Calculated properties

Bi$_2$AlGa (space group P$\bar{4}$m2), shear strain of +4.5% between the [100] and [001] directions
functional: PBEsol
lowest ω$_{opt}$(Γ) (< 0 if imaginary): 33.23 cm⁻¹

ZrPbS$_3$ (space group P4mm)
functional: GW (G0W0 from LDA)
computed E$_g$ (direct): 2.679 eV

Pb2TiHfO6 (space group Amm2)
functional: TPSS
remark: doubtful: it includes the strain energy of another functional's geometry
E$_{form}$: -2.50 eV/atom

alpha′-V$_2$NaO$_5$
functional: HSE06
largest atomic spin magnetic moment: 0.628 μB

ZnCoTe$_2$ (space group P$\bar{3}$m1), uniaxial strain ε = -1.5% along [11$\bar{2}$0]
functional: AM05
density of states within about 0.2 eV of the Fermi energy: 0.685 states/eV per atom
mean Fermi velocity ⟨v$_F$⟩: 4.488 10⁵ m/s
ΔE vs. the undeformed cell: 1.023 meV atom⁻¹
σ (uniaxial, tension positive): -1.105 GPa

Ga$_2$TeSe (space group R3m)
functional: HSE06@PBE
computed band gap: 0.74 eV
lab value: GaTe0.5Se0.5 (alloy, monoclinic, C2/m): band gap = 1.8 eV (nanostructure, photoluminescence)

Nb$_3$TaP$_4$ (space group C2)
functional: PET-OMAD-S (machine-learned potential)
remark: without LO-TO splitting
maximum zone-center phonon frequency (no LO-TO splitting): 391 cm⁻¹

SnGeSiN4 (space group Pm)
functional: HSE06@PBE
computed band gap: 3.01 eV

Mo$_4$Se$_3$Te$_5$ (space group Pm)
functional: r2SCAN+D3(BJ)
volume per atom: 23.8 Å^3/atom

AlGaO$_3$ (space group R3c)
functional: PBE
E$_{form}$: -2.38 eV/atom

TaSi2 (space group I4/mmm)
functional: PBEsol
remark: without LO-TO splitting
maximum zone-center phonon frequency (no LO-TO splitting): 350 cm⁻¹

SnHfO$_4$ (space group Cmmm)
functional: GW (G0W0 from PBE)
computed band gap: 3.73 eV

AlGaCr$_6$ (space group Pm$\bar{3}$)
functional: MACE-MPA-0 (machine-learned potential)
E$_{form}$: -0.04 eV/atom

BiPtLu (space group P4$_2$/mmc)
functional: LDA (VWN)
computed band gap: 0.00 eV

BiPd$_2$La$_2$ (space group P4/mbm)
functional: PBE
density of states within about 0.2 eV of the Fermi energy: 0.671 states/eV per atom

InScN$_2$ (space group R$\bar{3}$m), +3% equibiaxial strain in (10$\bar{1}$0), other strain components zero
functional: PBEsol
remark: without LO-TO splitting
maximum zone-center phonon frequency (no LO-TO splitting): 536 cm⁻¹

In$_4$Se$_3$S (space group P3m1), ε$_{biax}$ = -2% in the (0001) plane
functional: MACE-MPA-0+D3(BJ) (machine-learned potential)
volume per atom: 28.6 Å^3/atom

TiLi$_8$GeO$_8$ (space group Amm2)
functional: rigid-ion Morse (force field)
G$_{Hill}$: 40.42 GPa
E$_{Hill}$: 107.7 GPa
Poisson's ratio (Voigt–Reuss–Hill average): 0.333
longitudinal wave velocity of the polycrystalline aggregate: 7.572 km s⁻¹
transverse sound velocity v$_t$ of the polycrystalline aggregate: 3.790 km s⁻¹
Debye characteristic temperature from elastic data: 588.2 K

CoFeMnGe (space group F$\bar{4}$3m)
functional: PET-OMat-S (machine-learned potential)
volume per atom: 11.5 Å^3/atom

SnZrS$_2$Se$_2$, isolated sheet
functional: r2SCAN
workfunction: 6.19 eV

Ga$_5$P$_2$As$_3$ (space group I$\bar{4}$m2)
functional: LDA
lattice parameter a: 3.910 Å
lattice constant c: 27.58 Å
ρ: 5.004 g/cm3
average nearest-neighbor distance: 2.381 Å

Y$_2$MgTe$_4$ (space group P$\bar{6}$m2), +2% equibiaxial strain in (0001), other strain components zero
functional: HSE06@PBE
computed band gap: 1.97 eV

Ba2ZrTiO6 (space group Pmm2)
functional: rVV10
remark: doubtful: it includes the strain energy of another functional's geometry
E$_{form}$: -3.42 eV/atom

AlGaN$_2$ (space group P3m1)
functional: PBEsol
K$_0$: 196 GPa

NaMnBi (space group P4/nmm), +1.5% biaxial strain in the (110) plane
functional: PET-OMat-S (machine-learned potential)
ΔE vs. the undeformed cell: 1.367 meV atom⁻¹
half-trace of the in-plane stress tensor (compression negative): 0.499 GPa

delta′-NbN
functional: revPBE
remark: doubtful: it includes the strain energy of another functional's geometry
total energy with respect to the NaCl-type structure: -156.1 meV atom⁻¹

K$_2$PO$_3$F (space group Pnma), uniaxial strain ε = -1.2% along [100]
functional: r2SCAN
ΔE vs. the undeformed cell: 0.562 meV atom⁻¹
σ (uniaxial, tension positive): -0.632 GPa

Mg4S3Te (space group Cm), at 4 GPa
functional: PBE
lattice parameter a: 14.78 Å
cell parameter along the b axis: 4.118 Å
lattice constant c: 7.026 Å
ρ: 2.806 g/cm3
average nearest-neighbor distance: 2.454 Å

Mn2Sb (space group P4/nmm), spins alternating (110) planes
functional: PBE
density of states within about 0.2 eV of the Fermi energy: 0.681 states/eV per atom
spin polarization around the Fermi energy: 18.79 %
largest atomic spin magnetic moment: 3.711 μB
lab value: Mn2Sb (P4/nmm): ordered moment = 3.9 μB (for Mn, site II, neutron diffraction)

anatase TiO$_2$ (space group I4$_1$/amd), shear strain of +4.5% between the [100] and [001] directions
functional: GFN1-xTB (tight binding)
ΔE vs. the undeformed cell: 2.752 meV atom⁻¹
shear stress component: 2.038 GPa

TiSn2S3Se3 (space group P3m1), -1.5% biaxial strain in the (0001) plane
functional: PBE+D3(BJ)
volume per atom: 22.2 Å^3/atom

Al$_2$Ga (space group I4/mmm), at p = 2.5 GPa
functional: PBEsol
volume per atom: 16.0 Å^3/atom